Calculated properties

compound & space group & case & functional & remark & result & measured \\
\hline
trigonal ordered In$_{0.5}$Ga$_{0.5}$S & P$\bar{3}$m1 & +0.75% biaxial strain parallel to (0001) & HSE06@PBE & - & theoretical electronic band gap 1.6 eV & - \\
monoclinic Sc$_{3}$InAl$_{2}$N$_{6}$ & Cm & - & r2SCAN+D3(BJ) & - & direction-averaged optical dielectric constant 7.510; directionally averaged long-wavelength refractive index 2.740 & - \\
trigonal InSbNAs & P3m1 & in the InGaNAs lattice & DFT (PBEsol) & without LO-TO splitting & top zone-centre optical mode 443 cm⁻¹ & - \\
orthorhombic In$_{2}$GaBi$_{3}$ & C222 & +0.8% biaxial strain parallel to (100) & DFT (PBEsol) & - & cell parameter a 6.805 Å; lattice parameter b 20.74 Å; length of lattice vector c 4.810 Å; mass density 9.064 g cm⁻³; mean distance to the closest neighbouring atom 3.051 Å; minimum first-shell coordination distance d$_{min}$ of In 3.058 Å & - \\
Na2NiO2 & P-3m1 & - & DFT (PBEsol) & - & highest spin magnetic moment among all atomic sites 0.973 Bohr magnetons & - \\
rhombohedral Ta$_{3}$WMo$_{3}$ & R3m & - & PET-OMat-S (machine-learned potential) & - & bulk elastic modulus 234 GPa & - \\
monoclinic GeSi$_{2}$O$_{6}$ & C2 & +2.4% [001] uniaxial strain & PET-OMAD-S (machine-learned potential) & - & mean atomic volume 13 Å3/atom & - \\
BP & P63/mmc & -1% uniaxial strain along [1-100] & vdW-DF-cx & - & strain energy 1.831 meV/atom; uniaxial tensile stress (negative in compression) -3.760 GPa & - \\
stage-1 RbC$_{8}$ & - & -2.25% [010] uniaxial strain & PET-OMAD-S (machine-learned potential) & - & strain energy 12.44 meV/atom; uniaxial tensile stress (negative in compression) -13.34 GPa & - \\
hexagonal VSe & P6$_{3}$/mmc & - & PW91 & doubtful: it includes the strain energy of another functional's geometry & formation energy -0.5 eV/atom & - \\
tetragonal CsI$_{3}$ & I4/mmm & - & DFT (PBEsol) & - & mean atomic volume 41 Å3/atom & CsI3 (Pnma): volume 47.45 Å³/atom (diffraction) \\
monoclinic NaSb & P2$_{1}$/c & - & DFT (PBEsol) & - & elastic-constant Debye temperature T$_{D}$ 154.4 K & - \\